- orthorhombic Ir₂CoScB₂ in Cmmm, orthorhombic: r2SCAN meta-GGA V/N 11.8 Å³/atom
- monoclinic Rh₂SiSb in P2₁/m, monoclinic: r2SCAN meta-GGA V/N 16.4 Å³/atom
- tetragonal SnAl₂Mg₅ in I4/mcm, tetragonal: r2SCAN meta-GGA V/N 22.0 Å³/atom
- monoclinic Ga₂Ca₄Sr in P2₁/m, monoclinic: r2SCAN meta-GGA V/N 34.0 Å³/atom
- TiSn2V3(PO4)6 in P1: r2SCAN+U V/N 13.1 Å³/atom
- monoclinic Pt₇Rh₅ in C2/m, monoclinic: r2SCAN meta-GGA V/N 14.7 Å³/atom
- orthorhombic Cu₁₉Sr₁₉O₄₁ in Cmmm, orthorhombic: r2SCAN meta-GGA V/N 13.0 Å³/atom
- monoclinic Bi₄As₃Se in Pm, monoclinic: r2SCAN+rVV10 V/N 27.7 Å³/atom
- monoclinic Ce₄BaS₈ in C2/m, monoclinic: r2SCAN+rVV10 V/N 33.0 Å³/atom
- monoclinic IrCuBaO₆ in C2, monoclinic: r2SCAN meta-GGA V/N 14.7 Å³/atom
- orthorhombic SrK₂Br₄ in Pbam, orthorhombic: r2SCAN+rVV10 V/N 35.5 Å³/atom
- orthorhombic TiPd₂Si in Cmcm, orthorhombic: r2SCAN meta-GGA V/N 14.8 Å³/atom
- hexagonal In₃Y₁₀As₃ in P-62m, hexagonal: r2SCAN meta-GGA V/N 26.7 Å³/atom
- rhombohedral Sc₇FeBr₁₂ in R-3, rhombohedral: r2SCAN+rVV10 V/N 26.2 Å³/atom
- orthorhombic NiScB₄ in Pbam, orthorhombic: r2SCAN meta-GGA V/N 8.7 Å³/atom; vs measured: volume = 8.84 Å³/atom (diffraction)
- tetragonal ZrMg₅Sc₂ in I4/mmm, tetragonal: r2SCAN meta-GGA V/N 22.5 Å³/atom
- TiRh3Al2 in P4/mmm: r2SCAN meta-GGA V/N 13.8 Å³/atom
- orthorhombic Pb₃Pt₂RhEuLa₂ in Amm2, orthorhombic: r2SCAN meta-GGA V/N 24.4 Å³/atom
- tetragonal Ga₆Sr in P4/mmm, tetragonal: r2SCAN meta-GGA V/N 20.9 Å³/atom
- CeNi2Al3 in P6/mmm: r2SCAN meta-GGA V/N 16.1 Å³/atom
- tetragonal Au₄PdMg₂ in I4/mmm, tetragonal: r2SCAN meta-GGA V/N 18.2 Å³/atom
- D024 Pt₃Zr: r2SCAN meta-GGA V/N 16.3 Å³/atom; vs measured: Pt3Zr (Pm-3m): volume = 15.88 Å³/atom (diffraction)
- monoclinic VO(H₂PO₂)₂·H₂O in C2/c, monoclinic: r2SCAN+U+rVV10 V/N 9.9 Å³/atom
- orthorhombic PuF₄ in Fmmm, orthorhombic: r2SCAN+rVV10 V/N 12.5 Å³/atom
- Rb2O2H2SeCl4 in Cmc21: r2SCAN meta-GGA V/N 21.9 Å³/atom; vs measured: volume = 21.79 Å³/atom (296 K, diffraction)
- Au5Zn2Al3 in P-1: r2SCAN meta-GGA V/N 16.9 Å³/atom
- orthorhombic VSbSe₃ in Pnma, orthorhombic: r2SCAN+rVV10 V/N 23.8 Å³/atom
- orthorhombic ThCaBr₆ in Pmma, orthorhombic: r2SCAN+rVV10 V/N 29.0 Å³/atom
- monoclinic Zr₂ZnF₁₁ in C2/c, monoclinic: r2SCAN meta-GGA V/N 13.6 Å³/atom
- tetragonal Fe₉LaSi₄ in I4/mcm, tetragonal: r2SCAN meta-GGA V/N 13.5 Å³/atom
- tetragonal GaZnHf₂ in P4/mmm, tetragonal: r2SCAN meta-GGA V/N 17.9 Å³/atom
- rhombohedral Ni₃Fe₂TiP₆O₂₄ in R3, rhombohedral: r2SCAN+U V/N 11.8 Å³/atom